{"formula": "trigonal Zn2MgO3", "sg": "P-3m1, no. 164", "case": "+1.5% equibiaxial strain in (0001)", "xc": "rigid-ion Morse (force field)", "mean atomic volume [Å^3/atom]": 9.4}
{"formula": "tetragonal SnMgS2", "sg": "P4/nmm, no. 129", "case": "at 2 GPa", "xc": "rVV10", "mean atomic volume [Å^3/atom]": 24.3}
{"formula": "cubic HgAg2Ge", "sg": "F-43m, no. 216", "xc": "PET-MAD-S 1.6 (machine-learned potential)", "c11 [GPa]": 56.09, "c12 [GPa]": 81.61, "c44 [GPa]": 7.90}
{"formula": "tetragonal ZrTiCN", "sg": "P4/mmm, no. 123", "xc": "DFT (PBEsol)", "electronic DOS in a window of about ±0.2 eV centered on the Fermi energy [states/eV per atom]": 0.321, "Fermi-surface average of v_F [10⁵ m/s]": 6.230}
{"formula": "hexagonal TiCsBr3", "sg": "P63/mmc, no. 194", "case": "+2% equibiaxial strain in (0001)", "xc": "DFT (PBEsol)", "electronic DOS in a window of about ±0.2 eV centered on the Fermi energy [states/eV per atom]": 0.515, "degree of spin polarisation around E_F [%]": 76.70, "E_strained − E_unstrained [meV per atom]": 1.791, "mean in-plane stress σ_∥ (positive = tensile) [GPa]": 0.553}
{"formula": "orthorhombic Zr3HfO8", "sg": "Amm2, no. 38", "xc": "r2SCAN meta-GGA", "length of lattice vector a [angstrom]": 3.594, "unit cell dimension b [angstrom]": 7.183, "lattice parameter c [angstrom]": 10.43, "density [g cm⁻³]": 7.159, "mean nearest-neighbour distance [angstrom]": 2.068, "shortest Zr nearest-neighbour distance [angstrom]": 2.071}
{"formula": "rhombohedral In2PbCeO6", "sg": "R32, no. 155", "xc": "r2SCAN+rVV10", "calculated minimum vertical band gap [eV]": 0.761}
{"formula": "NbHfSe4", "case": "sheet", "xc": "DFT (PBE)", "work function φ [eV]": 5.13}
{"formula": "trigonal Mo3WHf2N6", "sg": "P3m1, no. 156", "case": "-0.8% axial strain in the [0001] direction", "xc": "r2SCAN+rVV10", "electronic DOS in a window of about ±0.4 eV centered on the Fermi energy [states/eV per atom]": 0.388}
{"formula": "B2 ruthenium aluminide", "case": "under biaxial strain of +2.4% in the (001) plane, other dimensions fixed", "xc": "DFT (PBE)", "remark": "without LO-TO splitting", "highest Γ-point phonon frequency [cm-1]": 283}
{"formula": "Sc5InN6", "sg": "P4/mmm", "xc": "r2SCAN meta-GGA", "polycrystalline shear modulus in the Voigt-Reuss-Hill approximation [GPa]": 151.2, "polycrystalline Young's modulus (Hill) [GPa]": 363.0, "c11 [GPa]": 426.8, "c12 [GPa]": 80.24, "c13 [GPa]": 111.8}
{"formula": "monoclinic InAlGa2As2Bi2", "sg": "Pm, no. 6", "xc": "r2SCAN meta-GGA", "calculated band-gap energy [eV]": 0.00}
{"formula": "WMoO6", "case": "sheet", "xc": "PW91", "remark": "doubtful: the gap is so narrow that the bands may be crossed or inverted", "calculated band-gap energy [eV]": 0.08}
{"formula": "hexagonal PtMo", "sg": "P-6m2, no. 187", "case": "-3% equibiaxial strain in (0001)", "xc": "MEAM (force field)", "remark": "without LO-TO splitting", "highest Γ-point phonon frequency [cm-1]": 306}
{"formula": "tetragonal TiSi2C3", "sg": "I-4m2, no. 119", "case": "+2% equibiaxial strain in (001)", "xc": "PET-OMat-S (machine-learned potential)", "E_strained − E_unstrained [meV per atom]": 8.706, "mean in-plane stress σ_∥ (positive = tensile) [GPa]": 5.933}
{"formula": "trigonal Cd3S2Se", "sg": "P3m1, no. 156", "xc": "rSCAN", "E_f [eV/atom]": -0.77}
{"formula": "orthorhombic Ga2BAs3", "sg": "Imm2, no. 44", "xc": "DFT (PBE)", "density [g cm⁻³]": 5.168, "mean nearest-neighbour distance [angstrom]": 2.233, "length of lattice vector a [angstrom]": 3.813, "unit cell dimension b [angstrom]": 11.49, "lattice parameter c [angstrom]": 5.499, "mean distance d_avg of the 4 nearest atoms from the B site [angstrom]": 2.161}
{"formula": "tetragonal barium indium niobate", "sg": "P4/mmm, no. 123", "xc": "WC", "electron band mass [mₑ]": 0.43}
{"formula": "tetragonal Hf2LaKS6", "sg": "P4/mmm, no. 123", "xc": "MACE-MPA-0 (machine-learned potential)", "mean atomic volume [Å^3/atom]": 24.2}
{"formula": "rhombohedral Sb2Se2Te", "sg": "R-3m, no. 166", "case": "+1% equibiaxial strain in (0001)", "xc": "PBE+D3(BJ)", "out-of-plane strain ε_⊥ for the (0001) orientation [%]": -1.123}
{"formula": "rhodium", "case": "at 5 GPa", "measured": "Rh (fcc, Fm-3m) at ambient pressure: melting point 1964 °C", "xc": "DFT (PBEsol)", "electronic DOS in a window of about ±0.2 eV centered on the Fermi energy [states/eV per atom]": 1.222, "Fermi-surface average of v_F [10⁵ m/s]": 6.394, "melting temperature [K]": 2411}
{"formula": "monoclinic PtIrGeSi", "sg": "Pm, no. 6", "xc": "DFT (PBE)", "E_f [eV/atom]": -0.57}
{"formula": "tetragonal Zr2PbBaO6", "sg": "P4/mmm, no. 123", "case": "+1% equibiaxial strain in (001)", "xc": "DFT (PBE)", "mean atomic volume [Å^3/atom]": 15.1}
{"formula": "NiPS3", "sg": "C2/m", "case": "-0.5% biaxial strain in the (001) plane", "measured": "unstrained NiPS3 (C2/m): band gap 1.6 eV", "xc": "PBE+D3(BJ)", "calculated band-gap energy [eV]": 0.45}